monoclinic Ga9Cu2Sc3 (C2/m), Zr(Sc) (next to 2 Cu and 10 Ga), 1 in every 6 substituted by r2SCAN => substitution energy 0.3 eV
monoclinic ordered HfS0.5Te1.5 (C2/m) by r2SCAN+D3(BJ) => atomic volume 30 Å³ per atom
KNaCu2Te2 (P-3m1) by PBEsol => lowest q = 0 optical phonon frequency ν_opt (minus sign if imaginary) 40.85 cm^-1
rhombohedral Ga3Zn3Hf (R-3m) by r2SCAN+SOC => formation enthalpy -0.2 eV atom⁻¹
hexagonal AlCu3Nb2 (P6_3/mmc), Hf(Nb), 1 in every 12 substituted by r2SCAN+rVV10 => mean density of states in a window of roughly ±0.4 eV centred on EF 0.740 states/eV per atom, DOS spin polarization near EF -38.10 %, M_tot per cell 11.05 Bohr magnetons, largest atomic spin magnetic moment 0.829 Bohr magnetons
Zr5Al3N (P63/mcm), Ge substituting for Al, 1 in 12 by r2SCAN => a-axis lattice constant 8.181 Å, c-axis lattice parameter 5.691 Å, average distance from the dopant site to its 13 nearest neighbors 3.095 Å, change in cell volume per atom -0.236 %
rhombohedral Bi2CuFeO6 (R3), v(Bi)^× (site 2 of 2), 40 atoms per supercell by r2SCAN (remark: not the ground state) => computed occupied-unoccupied gap 0.000 eV
orthorhombic CoGeTe (Pbca), Te(Co)^×, 24 atoms per supercell by r2SCAN => average outward relaxation of the first-neighbor shell around the defect 0.314 Å, maximum change in position of a host atom 0.513 Å
orthorhombic CuZr2Ge4(001) surface (Cmcm), d_slab = 5.6 Å by r2SCAN => work function φ 4.1 eV
orthorhombic Al6CuRu3(010) surface (Amm2), d_slab = 6.5 Å by HSE06 => computed energy band gap 0.0 eV
Ti3AgAl4 (P2/m), neutral Ag vacancy, 32-atom cell by HSEsol => mean density of states in a window of roughly ±0.4 eV centred on EF 0.542 states/eV per atom
rhombohedral NiBa3O4 (R-3c), Mn(Ni), 1 in every 4 substituted by HSE06 => computed largest spacing between adjacent energy levels near the Fermi level 2.687 eV, computed occupied-unoccupied gap 2.687 eV, M_tot per cell 11 Bohr magnetons, largest atomic spin magnetic moment 3.911 Bohr magnetons
tetragonal ScGeSe(100) surface (P4/nmm), d_slab = 9.2 Å by PBEsol => mean density of states in a window of roughly ±0.2 eV centred on EF 0.388 states/eV per atom
rhombohedral In3Mg2 (R-3m), v(In)^× (next to 9 In and 3 Mg), 35 atoms per supercell by PBEsol (remark: doubtful: it relaxed to a cell whose proportions differ from the given one's by over 8%) => mean density of states in a window of roughly ±0.4 eV centred on EF 0.405 states/eV per atom
monoclinic SnBa5S6(010) surface (C2/m), d_slab = 19.9 Å by r2SCAN => surface energy 0.6 J m-2
trigonal LiGeBiTe3 (P3m1) by LDA => computed largest spacing between adjacent energy levels near the Fermi level 0.938 eV, computed occupied-unoccupied gap 0.938 eV
trigonal Sr5BaN3H3 (P31m) by r2SCAN => atomic volume 20 Å³ per atom
rhombohedral CuCo4(10-11) surface (R-3m), d_slab = 8.5 Å by PBEsol => net magnetic moment μ 1.4 μ_B/atom
monoclinic Sn3CaGeO9 (C2) by HSE06 => mean bond length at the Ge site for 4-fold coordination 1.905 Å, mean bond length at the Sn site for 4-fold coordination 1.960 Å
rhombohedral Al3GaInP5(11-20) surface (R3m), d_slab = 3.9 Å by HSE03 => E_vac − E_CBM 3.5 eV
rhombohedral magnesium orthovanadate (Mg3V2O8) (R-3m) by r2SCAN => a-axis lattice constant 5.992 Å, c-axis lattice parameter 13.73 Å
tetragonal Cu3Ni(110) surface (P4/mmm), d_slab = 3.5 Å by mBEEF (remark: doubtful: it includes the strain energy of another functional's geometry) => surface energy 1.6 J m-2
trigonal niobium monosulfide (NbS) (P3m1), Cr(Nb), 1 in every 18 substituted by PBEsol+DMFT => long-time d-shell moment in the paramagnet (maximum over sites) 3.904 Bohr magnetons, instantaneous d-shell moment (maximum over sites) 4.068 Bohr magnetons
tetragonal BiBaLi(100) surface (P4/nmm), d_slab = 7.5 Å by HISS => E_vac − E_CBM 2.1 eV
tetragonal Al4InZn3Sr2 (P-4m2) by HSE06 => mean density of states in a window of roughly ±0.4 eV centred on EF 0.278 states/eV per atom
LaOsGe3 (I4mm), (100) surface, 17.7 Å film by PET-OMat-S (machine-learned potential) => surface energy 1.1 J m-2
VCu5Al2 (Pmmm), neutral Cu-on-V antisite, 32-atom cell by r2SCAN => average outward relaxation of the first-neighbor shell around the defect -0.046 Å, maximum change in position of a host atom 0.047 Å
monoclinic PdPtTe4(110) surface (C2/m), d_slab = 7.9 Å by HISS => work function φ 5.0 eV
triclinic Sn4Si4C3Ge5 (P1), Ga(Si) (site 1 of 4), 1 in every 8 substituted by r2SCAN => substitution energy -0.4 eV
MgCu2SiS4 (Pmn21), Ti substituting for Si, 1 in 4 by HSEsol => computed largest spacing between adjacent energy levels near the Fermi level 2.465 eV, computed occupied-unoccupied gap 2.465 eV; vs experiment: undoped MgCu2SiS4 (Pmn21): band gap = 3.2 eV (powder, UV/Vis/NIR diffuse reflectance)
VAlO3 (P21/m), (001) surface, 14.0 Å film by PBEsol (remark: not the ground state) => largest atomic spin magnetic moment 1.650 Bohr magnetons
Sc3Ru3ZnGa8 (Pm-3m), far pair by HSE06 => mean density of states in a window of roughly ±0.4 eV centred on EF 0.312 states/eV per atom